Computed values

GGA-PBEsol predicts that Pu2SOH2 [P-4m2] has a density of 9.935 g cm⁻³, a mean nearest-neighbour distance of 2.411 Å, a length of lattice vector a of 3.869 Å, a unit cell dimension c of 6.010 Å and a mean first-shell distance ⟨R⟩ for the H site of 2.614 Å. r2SCAN+rVV10 predicts that Al2Bi2Se5 [P-3m1] has a density of 6.516 g cm⁻³, a mean nearest-neighbour distance of 2.665 Å, a length of lattice vector a of 3.720 Å, a unit cell dimension c of 18.43 Å and an average of the 6 shortest interatomic distances from the Al site of 2.611 Å. HSE predicts that NaBiTi2O6 (BNT) [P4mm] has a density of 5.467 g cm⁻³, a mean nearest-neighbour distance of 1.933 Å, a length of lattice vector a of 5.318 Å and a shortest distance between bismuth and a neighbouring atom of 2.243 Å. When Na0.5Bi0.5TiO3 (alloy, rhombohedral perovskite, R3c) is measured, the density is 6.01 g/cm³ (ceramic, X-ray density, powder XRD Rietveld). r²SCAN predicts that Zr4RuNi [P4/mmm] has a density of 7.732 g cm⁻³, a mean nearest-neighbour distance of 2.811 Å, a length of lattice vector a of 3.263 Å, a unit cell dimension c of 10.58 Å and an average of the 8 shortest interatomic distances from the Ni site of 2.798 Å. r²SCAN gives NbPd3Pt5 [Imm2] a density of 16.74 g cm⁻³, a mean nearest-neighbour distance of 2.743 Å, a length of lattice vector a of 3.931 Å, a unit cell dimension b of 8.381 Å, a unit cell dimension c of 8.357 Å and an average of the 12 shortest interatomic distances from the Pt site of 2.792 Å. r²SCAN gives ordered Li0.5Na0.5PbCl3 [R3] (ordered, space group R3, 38% unlike pairs) a density of 4.072 g cm⁻³, a mean nearest-neighbour distance of 2.705 Å, a length of lattice vector a of 7.097 Å and a unit cell dimension c of 36.86 Å. r²SCAN predicts that TiPt3 [Pmmn] has a density of 17.35 g cm⁻³, a mean nearest-neighbour distance of 2.739 Å, a length of lattice vector a of 4.449 Å, a unit cell dimension b of 5.574 Å, a unit cell dimension c of 4.889 Å and an average of the 12 shortest interatomic distances from the Pt site of 2.778 Å. r²SCAN predicts that B2 MnRh has a density of 9.465 g cm⁻³, a mean nearest-neighbour distance of 2.620 Å, a length of lattice vector a of 3.025 Å and an average of the 8 shortest interatomic distances from the Mn site of 2.620 Å. When it is measured, a = 3.051 Å (β (CsCl type), quenched from 900/550 °C). r²SCAN gives Cu2CdSnSe4 [Aem2] a density of 5.642 g cm⁻³, a mean nearest-neighbour distance of 2.444 Å, a length of lattice vector a of 8.264 Å, a unit cell dimension b of 8.304 Å and a unit cell dimension c of 11.56 Å. As measured, Cu2CdSnSe4 (tetragonal, I-42m) has a density of 5.76 g/cm³. r2SCAN+rVV10 predicts that cotunnite-type tin dichloride (initially P21/c) has a density of 4.029 g cm⁻³, a mean nearest-neighbour distance of 2.680 Å, a length of lattice vector a of 7.800 Å, a unit cell dimension b of 4.326 Å, a unit cell dimension c of 9.264 Å and a shortest distance between tin and a neighbouring atom of 2.644 Å. When it is measured, the density is 3.95 g/cm³ (given as specific gravity) and a = 7.793, b = 4.43, c = 9.207 Å (diffraction, on the paper's own axes). r²SCAN predicts that Zn3Se2S [Pm] has a density of 4.939 g cm⁻³, a mean nearest-neighbour distance of 2.383 Å, a length of lattice vector a of 6.816 Å, a unit cell dimension b of 3.937 Å, a unit cell dimension c of 9.940 Å and a conventional unit cell angle β of 103.2 deg. r²SCAN predicts that PbHfO3 (lead hafnium oxide) [P63/mmc] has a density of 9.916 g cm⁻³, a mean nearest-neighbour distance of 2.153 Å, a length of lattice vector a of 5.883 Å, a unit cell dimension c of 14.54 Å and a mean first-shell distance ⟨R⟩ for the Pb site of 2.866 Å.